r2SCAN gives double perovskite NbScBa2O6 (Fm-3m, #225) a static dielectric constant ε_0 of 47.2. In experiments on NbScBa2O6 (phase not stated), the static permittivity is 35.7 (ceramic, microwave).
PET-OMAD-S (machine-learned potential) gives Ag2InGaSSe3 (P1) a ΔE_f of -0.41 eV/atom.
HSE06 gives Ga2CS (I-42d, #122) ((100) in-plane biaxial strain of -1.2%) a calculated band gap of 2.43 eV.
r2SCAN predicts that RhPt (P4/nmm) (remark: without LO-TO splitting) has a top zone-centre optical mode of 233 cm-1.
PBEsol gives CdSiN2 (I-42d, #122) (15 GPa) (remark: without LO-TO splitting) a top zone-centre optical mode of 974 cm-1.
HSE06 predicts that Cu2AgSbTe4 (I-42m, #121) (in the AgCu2AsTe4 lattice) (remark: doubtful) has a calculated E_g (direct) of 0.445 eV.
PBEsol gives Al3GaAs3Sb (Cm, #8) (-1.5% (100) biaxial strain, out-of-plane dimension fixed) (remark: without LO-TO splitting) a top zone-centre optical mode of 366 cm-1.
HSE06 predicts that Al2InYN4 (I-4, #82) has an average electron effective mass of 0.27 mₑ.
PET-OMat-S (machine-learned potential) gives Al6PAs4Sb (P3m1) a G_H of 36.46 GPa, an isotropic Young's modulus in the Voigt–Reuss–Hill (VRH) scheme of 92.12 GPa, a c11 of 116.5 GPa, a c12 of 43.76 GPa, a c13 of 32.33 GPa and a c33 of 134.3 GPa.
HSE06 gives tantala (Ta2O5) (Cmmm, #65) ((100) in-plane biaxial strain of +2.4%) a calculated E_g (direct) of 4.129 eV, an energy difference ΔE with respect to the unstrained lattice of 24.95 meV/atom and an average in-plane normal stress (+ tensile, − compressive) of 11.61 GPa. Experimentally, unstrained Ta2O5 (Amm2) has a band gap of 4.0 eV (powder, diffuse reflectance).
PBEsol gives Al3Cu2Ni (Cmmm, #65) a ΔE_f of -0.37 eV/atom.
HSE06+D3(BJ) gives GaBiSe3 (R3m, #160) a volume of 23.8 A^3/atom.
PBEsol+SOC predicts that tricobalt nitride (Co3N) (P-6m2, #187) has a net magnetization of 0.89 μ_B/atom.
HSE03 predicts that Cd2RhMg3 (P4/mmm, #123) has a DOS within ~0.2 eV of E_F of 0.236 states/eV per atom.
TM predicts that HfGe (Fm-3m, #225) has a volume of 19.4 A^3/atom.
PET-OMat-S (machine-learned potential) predicts that Pd2CaP2 (P4/mmm, #123) has a volume of 17.2 A^3/atom.
LDA gives Pb2SiC3 (P3m1, #156) a ΔE_f of 1.13 eV/atom.
PET-OMAD-S (machine-learned potential) predicts that Hf2WAl3 (R-3m) (+1.5% uniaxial strain along [0001]) has an energy difference ΔE with respect to the unstrained lattice of 2.452 meV/atom and a uniaxial tensile stress (negative in compression) of 3.067 GPa.
r²SCAN+rVV10 predicts that SrO (P4/nmm) has a density of 5.334 g/cm3, a mean nearest-neighbor separation of 2.444 Å and an average bond length from Sr to its 4 closest atoms of 2.444 Å. In experiments on SrO (cubic, Fm-3m), the density is 5.1 g/cm³ (298 K).
r2SCAN gives Ir3Ca2Si (R-3m, #166) a DOS within ~0.2 eV of E_F of 0.559 states/eV per atom, an orientationally averaged unscreened plasma frequency of 3.890 eV, a ħω_p,ab of 3.580 eV, an intraband plasma frequency ω_p (E ∥ c) of 4.448 eV, an orientationally averaged ρλ figure of merit of 14.96 10⁻¹⁶ Ω m² and a basal-plane resistivity scaling figure of merit (ρ_0λ) of 16.34 10⁻¹⁶ Ω m².
r²SCANh gives Bi3Ir4Hf4Sb (P-43m, #215) a volume of 21.5 A^3/atom.
LAK predicts that CdZn5Te6 (P31m, #157) (remark: doubtful: it includes the strain energy of another functional's geometry) has a ΔE_f of -0.59 eV/atom.
PET-OMat-S (machine-learned potential) gives LiSrAs (P6_3/mmc, #194) a lowest ω_opt(Γ) (< 0 if imaginary) of 85.81 cm-1.
PBEsol gives HgW8 (I4/mmm, #139) a c33 of 461.9 GPa, a c44 of 134.3 GPa and a VRH Poisson's ratio of 0.359.
Tersoff (force field) predicts that germanium-III has an energy relative to the diamond cubic phase of 484.7 meV/atom.
LDA gives CuCaSb (P4/nmm, #129) a volume of 21.4 A^3/atom. Experimentally, CuCaSb (P63/mmc) has a volume of 23.29 Å³/atom (diffraction).
r2SCAN gives Ba4SbTe2Br (I4/mmm, #139) a ΔE_f of -1.99 eV/atom.
r2SCAN predicts that Al3GaYN5 (Imm2, #44) (+1.5% (100) biaxial strain, out-of-plane dimension fixed) (remark: without LO-TO splitting) has a top zone-centre optical mode of 774 cm-1.
r2SCAN gives MgSiSb2 (Pna2_1, #33) a ΔE_f of -0.11 eV/atom.
PET-OMat-S+D3(BJ) (machine-learned potential) gives stannite ZnCu2SiTe4 ((100) in-plane biaxial strain of -1.2%) an energy difference ΔE with respect to the unstrained lattice of 1.696 meV/atom and an average in-plane normal stress (+ tensile, − compressive) of -0.869 GPa.
LDA gives SnGeSi2O8 (Cmmm, #65) a ΔE_f of -2.49 eV/atom.
PBEsol predicts that wurtz-stannite Cu2CdSiS4 has a calculated E_g (direct) of 1.067 eV. As measured, it has a band gap of 2.45 eV (orthorhombic).